β-Zn2V2O7 [C2/m], at 12 GPa; SCAN; calculated smallest direct gap 2.375 eV
NaBiS2 [P4/mmm]; vdW-DF-cx; energy relative to the R-3m structure 103.1 meV/atom
Hf2CN [C2/m]; DFT (r2SCAN); density 13.29 g/cm³; mean distance to the nearest neighbour 2.271 Å; lattice constant a 10.73 Å; lattice constant b 3.236 Å; lattice constant c 5.602 Å; β of the conventional cell 100.0 °
wurtzite GaAs [P63mc]; PET-OMAD-S (machine-learned potential); volume 22.7 Å³ per atom [experiment: GaAs (F-43m): volume 22.59 Å³/atom (diffraction)]
bismoclite (bismuth(III) oxychloride); DFT (PBE); mean electron mass 0.39 electron masses
MgCd3Zn3Se7 [R3m], +3% biaxial strain parallel to (0001); DFT (PBEsol); mean electron mass 0.08 electron masses
VNi3Si8 [Cmmm]; rev-vdW-DF2 (remark: doubtful: it includes the strain energy of another functional's geometry); energy of formation -0.21 eV per atom
Pb3P2As4Cl4 [P3m1]; optB88-vdW; volume 28.3 Å³ per atom
Cu7In3 [C2]; PET-OMAD-S (machine-learned potential); volume 14.3 Å³ per atom [experiment: Cu7In3 (P-1): volume 14.67 Å³/atom (diffraction)]
LiInHf2O6 [Pmm2]; MACE-MPA-0 (machine-learned potential) (remark: without LO-TO splitting); top optical phonon 740 cm⁻¹
IrNiSi2 [Pmc21]; DFT (PBE); volume 13.4 Å³ per atom
Zr2CuSe4 [Fd-3m], +0.5% biaxial strain parallel to (110); GFN1-xTB (tight binding); density of states within about 0.4 eV of the Fermi level 0.866 states/eV per atom; energy relative to the unstrained cell 0.421 meV/atom; mean in-plane stress, positive in tension 0.484 GPa
Hf2TiVO8 [C2/m]; DFT (PBEsol) (remark: doubtful); density of states within about 0.4 eV of the Fermi level 0.263 states/eV per atom; spin polarisation near the Fermi level 96.55 %
TiWSi4 [Amm2], -3.6% biaxial strain parallel to (001); TPSS; density of states within about 0.2 eV of the Fermi level 0.547 states/eV per atom; energy relative to the unstrained cell 32.98 meV/atom; mean in-plane stress, positive in tension -10.03 GPa
Ba3SrCo4O12 [Pm], spins ferromagnetic; DFT (PBEsol); density of states within about 0.4 eV of the Fermi level 0.440 states/eV per atom; spin polarisation near the Fermi level -74.05 %; largest spin moment on one atom 0.770 μB
Hg4Sb [R-3m], under an applied pressure of 3 GPa; DFT (PBEsol); density of states within about 0.2 eV of the Fermi level 0.364 states/eV per atom